Simulation summary

PBEsol predicts that CsTaF6 (cesium hexafluorotantalate) (R-3) has a length of lattice vector a of 6.499 Å, a ρ of 3.363 g/cc and an average nearest-neighbor distance of 2.048 Å.
r2SCAN gives Ba4P2S (Fd-3m) a length of lattice vector a of 13.34 Å, a ρ of 3.601 g/cc and an average nearest-neighbor distance of 3.153 Å.
r2SCAN+D3(BJ) gives W2Re2S5Te3 (P3m1) a length of lattice vector a of 3.235 Å, a cell parameter along the c axis of 26.43 Å, a ρ of 8.894 g/cc and an average nearest-neighbor distance of 2.508 Å.
HSE06 predicts that Al2TeO6 (P-31m) has a length of lattice vector a of 4.752 Å, a cell parameter along the c axis of 4.227 Å, a ρ of 5.577 g/cc, an average nearest-neighbor distance of 1.890 Å, a shortest Al–neighbor distance in the first coordination shell of 1.886 Å and a longest Al–X distance (X = first-shell neighbor) of 1.886 Å.
r2SCAN predicts that Ti3InO (Cmcm) has a length of lattice vector a of 3.060 Å, a unit-cell parameter b of 11.09 Å, a cell parameter along the c axis of 8.801 Å, a ρ of 6.101 g/cc, an average nearest-neighbor distance of 2.231 Å and a shortest O–neighbor distance in the first coordination shell of 2.052 Å.
r2SCAN+D3(BJ) predicts that C8H6N2O2Te4 (P-1) ((010)-plane biaxial strain: -2%) has a length of lattice vector a of 4.104 Å, a unit-cell parameter b of 6.922 Å, a cell parameter along the c axis of 11.47 Å, a ρ of 3.575 g/cc, an average nearest-neighbor distance of 1.365 Å and a shortest H–neighbor distance in the first coordination shell of 1.086 Å.
r2SCAN gives Na4AlGaF10 (C2/m) a length of lattice vector a of 6.467 Å, a unit-cell parameter b of 10.15 Å, a cell parameter along the c axis of 6.487 Å, a ρ of 3.163 g/cc, an average nearest-neighbor distance of 1.954 Å and an interaxial angle β in the conventional cell of 110.9 °.
HSE06 gives AgCdAlTe3 (Cm) ((001)-plane biaxial strain: +0.8%) a length of lattice vector a of 15.04 Å, a unit-cell parameter b of 4.488 Å, a cell parameter along the c axis of 6.430 Å, a ρ of 5.351 g/cc, an average nearest-neighbor distance of 2.682 Å and a shortest Cd–neighbor distance in the first coordination shell of 2.819 Å.
r2SCAN predicts that Ti3TaMn4 (Pmmm) has a length of lattice vector a of 2.988 Å, a unit-cell parameter b of 4.235 Å, a cell parameter along the c axis of 8.405 Å, a ρ of 8.498 g/cc and an average nearest-neighbor distance of 2.566 Å.
r2SCAN predicts that PbZn4Se2Te3 (C2/m) (at 1.5 GPa) has a length of lattice vector a of 13.33 Å, a unit-cell parameter b of 3.985 Å, a cell parameter along the c axis of 9.910 Å, a ρ of 7.276 g/cc, an average nearest-neighbor distance of 2.749 Å and a ⟨d⟩ from the Pb site to its 6 NNs of 3.013 Å.
r2SCAN+D3(BJ) predicts that C8H7BrO2 (P-1) ((001)-plane biaxial strain: -2%) has a length of lattice vector a of 6.935 Å, a unit-cell parameter b of 7.498 Å, a cell parameter along the c axis of 7.891 Å, a ρ of 1.946 g/cc, an average nearest-neighbor distance of 1.186 Å and a shortest C–neighbor distance in the first coordination shell of 1.080 Å. When C8H7BrO2 (P-1) is measured, a = 7.11, b = 7.747, c = 7.835 Å (single crystal, 173 K, single-crystal X-ray diffraction, on the paper's own axes).
PBEsol predicts that Mg6MnAs2 (P-62m) ([0001] axis strained uniaxially by +0.75%) has a length of lattice vector a of 7.147 Å, a cell parameter along the c axis of 4.015 Å, a ρ of 3.278 g/cc, an average nearest-neighbor distance of 2.764 Å, a shortest As–neighbor distance in the first coordination shell of 2.703 Å and a longest As–X distance (X = first-shell neighbor) of 2.961 Å.
r2SCAN gives Rh8Co (I4/mmm) (at 4 GPa) a length of lattice vector a of 7.985 Å, a cell parameter along the c axis of 3.766 Å, a ρ of 12.20 g/cc and an average nearest-neighbor distance of 2.636 Å.
r2SCAN predicts that Sn3SeTe2 (P-3m1) ([0001] axis strained uniaxially by +1%) has a length of lattice vector a of 4.414 Å, a cell parameter along the c axis of 10.90 Å, a ρ of 6.230 g/cc, an average nearest-neighbor distance of 3.109 Å, a shortest Se–neighbor distance in the first coordination shell of 3.042 Å and a longest Se–X distance (X = first-shell neighbor) of 3.042 Å.
r2SCAN gives Ag12Sn2BiSb (I4/mmm) a length of lattice vector a of 6.084 Å, a cell parameter along the c axis of 16.72 Å, a ρ of 9.992 g/cc and an average nearest-neighbor distance of 2.969 Å.
r2SCAN predicts that NaCl-type scandium monoselenide ((111)-plane biaxial strain: -4.5%) has a length of lattice vector a of 5.412 Å, a ρ of 5.229 g/cc, an average nearest-neighbor distance of 2.706 Å, a shortest Sc–neighbor distance in the first coordination shell of 2.706 Å, a longest Sc–X distance (X = first-shell neighbor) of 2.706 Å and an out-of-plane strain ε_⊥ for the (111) orientation of 5.498 %. In the lab, unstrained ScSe (NaCl type, Fm-3m) shows a = 5.398 Å (298 K).
r2SCAN gives CuGe4Se3Te2 (I4mm) (at 1 GPa) a length of lattice vector a of 3.976 Å, a cell parameter along the c axis of 28.80 Å, a ρ of 6.171 g/cc, an average nearest-neighbor distance of 2.599 Å, a shortest Cu–neighbor distance in the first coordination shell of 2.642 Å and a longest Cu–X distance (X = first-shell neighbor) of 2.814 Å.
HSE06 predicts that La4PdO7 (C2/m) ([001] axis strained uniaxially by +1%) has a length of lattice vector a of 13.37 Å, a unit-cell parameter b of 4.038 Å, a cell parameter along the c axis of 9.444 Å, a ρ of 6.933 g/cc, an average nearest-neighbor distance of 2.232 Å and a shortest Pd–neighbor distance in the first coordination shell of 2.019 Å. As measured, La4PdO7 (C2/m) has a = 13.469, b = 4.026, c = 9.448 Å (diffraction, on the paper's own axes).
PBEsol predicts that YMn2C2 (I4/mmm) (spins ferromagnetic) has a length of lattice vector a of 3.464 Å, a cell parameter along the c axis of 9.528 Å, a ρ of 6.473 g/cc and an average nearest-neighbor distance of 2.121 Å.
r2SCAN predicts that BaIrGeO6 (P312) ((0001)-plane biaxial strain: +1%) has a length of lattice vector a of 5.179 Å, a cell parameter along the c axis of 5.740 Å, a ρ of 6.204 g/cc, an average nearest-neighbor distance of 2.005 Å, a shortest Ba–neighbor distance in the first coordination shell of 2.685 Å and a longest Ba–X distance (X = first-shell neighbor) of 2.685 Å.
PBEsol gives Fe4PtNi (P6/mmm) ((0001)-plane biaxial strain: -2%) a length of lattice vector a of 3.930 Å, a cell parameter along the c axis of 4.968 Å, a ρ of 11.93 g/cc, an average nearest-neighbor distance of 2.341 Å, a shortest Pt–neighbor distance in the first coordination shell of 2.484 Å and a longest Pt–X distance (X = first-shell neighbor) of 2.613 Å.
r2SCAN predicts that Ti3Ni4 (R-3) (at 6 GPa) has a length of lattice vector a of 11.04 Å, a cell parameter along the c axis of 4.962 Å, a ρ of 7.196 g/cc, an average nearest-neighbor distance of 2.414 Å, a shortest Ni–neighbor distance in the first coordination shell of 2.404 Å and a longest Ni–X distance (X = first-shell neighbor) of 3.046 Å. Experimentally, Ti3Ni4 (R-3) at ambient pressure has a = 11.24, c = 5.077 Å (hexagonal cell).
r2SCAN+rVV10 predicts that NbSnPtS6 (P3m1) (at 2 GPa) has a length of lattice vector a of 3.514 Å, a cell parameter along the c axis of 16.46 Å, a ρ of 5.652 g/cc, an average nearest-neighbor distance of 2.468 Å, a shortest S–neighbor distance in the first coordination shell of 2.377 Å and a longest S–X distance (X = first-shell neighbor) of 2.529 Å.
r2SCAN gives Y3Pd2Al7 (R-3m) a length of lattice vector a of 5.485 Å, a cell parameter along the c axis of 25.96 Å, a ρ of 4.924 g/cc, an average nearest-neighbor distance of 2.744 Å, a shortest Pd–neighbor distance in the first coordination shell of 2.568 Å and a longest Pd–X distance (X = first-shell neighbor) of 2.623 Å.